DFT results

With optB88-vdW, we obtain for C40 TiSi₂ a ΔEf of -0.4 eV/atom. As measured, TiSi2 (Fddd) has a formation enthalpy of -170 kJ/mol (give or take 0.029, by high-temperature calorimetry).

Calculations on Zr₄N₃ [R-3m] with r2SCAN yield a ΔEf of -1.7 eV/atom.

Calculations on In₃PtLa [I4mm] with r2SCAN yield a ΔEf of -0.7 eV/atom.

With MACE-MPA-0 (machine-learned potential), we obtain for Sn₃Mn₄Ca₄Ge [I4mm] (remark: not the ground state) a ΔEf of -0.3 eV/atom.

Calculations on Al₂Ru₅ [R-3m] with HSE06 (remark: doubtful) yield a ΔEf of -0.2 eV/atom.

Calculations on TiTe₂ [P6₃/mmc] with rVV10 yield a ΔEf of -0.6 eV/atom. As measured, TiTe2 (P-3m1) has a formation enthalpy of -50.9 kcal/mol, or -0.736 eV/atom.

With HSE06, we obtain for Bi₂Ca₃Ba₂O₂ [P-4m2] a ΔEf of -1.8 eV/atom.

With r2SCAN, we obtain for CdPb₄TeSe₄ [I4/m] a ΔEf of -0.6 eV/atom.

Calculations on SnInAu₂Sb₂ [R3m] with RPA@r2SCAN (remark: doubtful: it includes the strain energy of another functional's geometry) yield a ΔEf of 0.0 eV/atom.

Calculations on ZnSiN₂ [R3m] with PET-OMat-S (machine-learned potential) yield a ΔEf of -0.5 eV/atom.

With LDA, we obtain for Pt4NiPd3Si4 [I-42m] (remark: doubtful: it includes the strain energy of another functional's geometry) a ΔEf of -0.7 eV/atom.

With r2SCAN, we obtain for Zn₂Cu₄SiGeS₈ [Pm] a ΔEf of -0.6 eV/atom.